Calculations on CaF2-type cobalt disilicide with DFT (LDA) yield a mean density of states in a window of roughly ±0.2 eV centred on EF of 0.334 states/eV per atom, a Fermi velocity averaged over the Fermi surface of 7.682 10⁵ m/s, a Voigt–Reuss–Hill shear modulus of 78.15 GPa, a polycrystalline Young's modulus (Hill) of 207.7 GPa, an elastic stiffness c11 of 275.7 GPa and an elastic stiffness c12 of 165.3 GPa. Experimentally, it has a Young's modulus of 160 GPa, a C11 of 225 GPa (single crystal, 298 K, ultrasonic) and a C12 of 138 GPa (single crystal, 298 K, ultrasonic).
With DFT (r2SCAN), we obtain for Al2Mn2La2C in C2/m (ferromagnetic) (remark: doubtful: it includes the strain energy of another functional's geometry) a formation energy of -0.24 eV per atom.
With PBEsol+SOC, we obtain for TaNi7 in Fm-3m (+3% uniaxial strain along [110]) a net spin moment of 0.10 μ_B/atom.
With EAM (force field), we obtain for PdFe7 in Pmmm a lowest ω_opt(Γ) (< 0 if imaginary) of 76.56 cm-1.
With PET-OMat-S (machine-learned potential), we obtain for Ni2FeV in P4/mmm ((001) plane strained biaxially by -0.5%) an atomic volume of 11.2 Å³ per atom.
Calculations on BiBa2Li2Sb in Imma ((001) plane strained biaxially by +2%) with DFT (r2SCAN) yield an atomic volume of 32.7 Å³ per atom.
Calculations on BiLi3O4 in I-43m (using the Li3NbO4 cell parameters) with GW (G0W0@r2SCAN) yield a theoretical direct gap Eg,dir of 3.868 eV and an optical transition energy (median) of 10.35 eV.
With PET-OMat-S (machine-learned potential), we obtain for Mo2CrMn3 in R-3m (remark: without LO-TO splitting) a maximum zone-center phonon frequency (no LO-TO splitting) of 358 cm-1.
Calculations on PtCu3Ag3 in Cmcm (ε_biax = +1% in the (100) plane, all other strains zero) with optPBE-vdW yield a mean density of states in a window of roughly ±0.4 eV centred on EF of 0.314 states/eV per atom, an E(ε) − E(0) of 2.254 meV/atom and an avg. in-plane stress (+ = tension) of 2.437 GPa.
With HISS+SOC, we obtain for platinum in R-3m an atomic volume of 15.1 Å³ per atom. In experiments on Pt (Fm-3m), the volume is 15.08 Å³/atom (diffraction).
With DFT (r2SCAN), we obtain for NiLuC2 in P4/nmm (using the ScNiC2 cell parameters) a theoretical band gap of 0.00 eV.
Calculations on SmSeF in R-3m with DFT (r2SCAN) (remark: doubtful: it includes the strain energy of another functional's geometry) yield a formation energy of -2.83 eV per atom.
With MS-PBEl, we obtain for Ge5Se7 in C2/m (+3% uniaxial strain along [100]) a theoretical band gap of 0.00 eV.
With DFT (r2SCAN), we obtain for Al4GaNP4 in Imm2 (+1% uniaxial strain along [001]) a unit-cell edge length a of 3.726 angstrom, a cell length b of 18.70 angstrom, a c lattice constant of 5.248 angstrom, a density of 2.866 g cm⁻³, an avg. NN distance rNN of 2.189 angstrom and a distance from gallium to the closest atom in its first coordination shell of 2.176 angstrom.
With DFT (r2SCAN), we obtain for Hf2CAs in P63/mmc a bulk modulus B0 of 181 GPa.
Calculations on PtZr3S6Se2 in P3m1 (ε_biax = -4.5% in the (0001) plane, all other strains zero) with HSE06+D3 yield an avg. NN distance rNN of 2.497 angstrom, a distance from selenium to the closest atom in its first coordination shell of 2.449 angstrom and a longest Se–neighbour distance in the first coordination sphere of 2.635 angstrom.
Calculations on ordered Cd0.25Hg0.75S in R3m (uniaxially strained by +1.2% along [11-20]) with DFT-PBEsol yield an atomic volume of 25.4 Å³ per atom.
With DFT (r2SCAN), we obtain for MgPb3TeSSe2 in C2/m a formation energy of -0.75 eV per atom.
With DFT (r2SCAN), we obtain for In3Fe3Mn2 in Pmmm a mean density of states in a window of roughly ±0.2 eV centred on EF of 0.522 states/eV per atom, a spin polarization around the Fermi energy of -40.23 % and a max. atomic spin moment ms of 3.668 μB.
Calculations on PbCu2As2 in I-42d with hybrid DFT (HSE06) (remark: doubtful: it includes the strain energy of another functional's geometry) yield a formation energy of 0.15 eV per atom.
With DFT-PBEsol, we obtain for Ni7Fe6Co in P4/mmm (at p = 1.5 GPa) a mean density of states in a window of roughly ±0.4 eV centred on EF of 0.893 states/eV per atom, a spin polarization around the Fermi energy of -31.90 % and a max. atomic spin moment ms of 2.499 μB.
Calculations on ZnSnSSe in P3m1 ((0001) plane strained biaxially by +1%) with evGW0@r2SCAN yield a theoretical direct gap Eg,dir of 1.793 eV.
With DFT-PBEsol, we obtain for MnSn2Te2F2 in P-4m2 a formation energy of -0.95 eV per atom.
With MACE-MPA-0 (machine-learned potential), we obtain for ordered Ta1.5Nb0.5Ru in P-1 a formation energy of -0.28 eV per atom.